{"compound": "cubic perovskite NbKO3", "method": "r2SCAN meta-GGA", "remark": "doubtful", "directionally averaged hole effective mass (harmonic mean) [m0]": 1.471}
{"compound": "Sn2STe", "space_group": "P4/mmm", "system": "on the lattice of Ge2STe", "method": "GGA-PBE", "average nearest-neighbor distance [Å]": 2.877, "mean bond length between the Sn site and its 6 nearest neighbours [Å]": 2.877}
{"compound": "Mg2Zn3S4Se", "space_group": "R3m", "method": "GGA-PBE", "calculated minimum direct band gap [eV]": 2.063}
{"compound": "trigonal W2SeTe3", "space_group": "P-3m1, no. 164", "system": "P-3m1 order with 20% unlike pairs", "method": "optB88-vdW", "remark": "doubtful", "directionally averaged hole effective mass (harmonic mean) [m0]": 0.677}
{"compound": "orthorhombic CaCO3", "space_group": "Pnma, no. 62", "system": "+2% biaxial strain in the (010) plane, other dimensions held", "method": "PET-OMat-S (machine-learned potential)", "total energy per atom referenced to zero strain [meV atom⁻¹]": 4.222, "direction-averaged in-plane stress σip (positive for tension) [GPa]": 2.483}
{"compound": "tetragonal BiPS4", "space_group": "I-4, no. 82", "method": "PET-OMAD-S+D3(BJ) (machine-learned potential)", "lowest Γ-point phonon frequency excluding acoustic modes (imaginary reported as negative) [cm-1]": 52.39}
{"compound": "Zr4Co7Ge6", "space_group": "Im-3m", "method": "GGA-PBEsol", "mass per unit volume [g/cc]": 8.528, "average nearest-neighbor distance [Å]": 2.493, "lattice parameter a [Å]": 7.788, "mean bond length between the Zr site and its 12 nearest neighbours [Å]": 2.779}
{"compound": "rhombohedral AgHF2", "space_group": "R-3m, no. 166", "method": "GGA-PBEsol", "stiffness matrix element C33 [GPa]": 71.82, "stiffness matrix element C44 [GPa]": 3.49}
{"compound": "K2NiF4-type MoSr2O4", "method": "revPBE", "density of electronic states g(E) within roughly 0.2 eV on either side of the Fermi level [states/eV per atom]": 0.364}
{"compound": "orthorhombic NbTaP2", "space_group": "Pmm2, no. 25", "system": "-3% biaxial strain in the (001) plane", "method": "DFT-LDA", "remark": "doubtful", "density of electronic states g(E) within roughly 0.2 eV on either side of the Fermi level [states/eV per atom]": 0.137}
{"compound": "monoclinic GaInS3", "space_group": "Cm, no. 8", "experimental value": "GaInS3 (P61): band gap = 2.73 eV (imaging spectroscopic ellipsometry)", "method": "HSE06@PBE", "calculated minimum direct band gap [eV]": 2.196}
{"compound": "TaNbMo2S8", "space_group": "Pm", "system": "-2.4% uniaxial strain along [010]", "method": "GFN1-xTB (tight binding)", "density of electronic states g(E) within roughly 0.4 eV on either side of the Fermi level [states/eV per atom]": 0.552, "total energy per atom referenced to zero strain [meV atom⁻¹]": 4.412, "uniaxial stress (+ tensile, − compressive) [GPa]": -3.957}
{"compound": "trigonal Al3As2Sb", "space_group": "P3m1, no. 156", "system": "+1% biaxial strain in the (0001) plane", "method": "GGA-PBEsol", "remark": "doubtful: the gap is so narrow that the bands may be inverted", "directionally averaged hole effective mass (harmonic mean) [m0]": 0.267}
{"compound": "cubic OsTl2Br6", "space_group": "Fm-3m, no. 225", "method": "DFT-LDA", "atomic volume [Å^3/atom]": 26.8}
{"compound": "tetragonal Ir4NbTa3", "space_group": "I4/mmm, no. 139", "method": "rSCAN", "remark": "doubtful: it includes the strain energy of another functional's geometry", "formation energy [eV/atom]": -0.62}
{"compound": "Al2PAs", "space_group": "R3m", "method": "GFN1-xTB (tight binding)", "polycrystalline shear modulus in the Voigt-Reuss-Hill approximation [GPa]": 32.63, "isotropic Young's modulus in the Voigt–Reuss–Hill (VRH) scheme [GPa]": 84.45, "stiffness matrix element C11 [GPa]": 120.0, "stiffness matrix element C12 [GPa]": 46.64, "stiffness matrix element C13 [GPa]": 38.25, "stiffness matrix element C33 [GPa]": 128.7}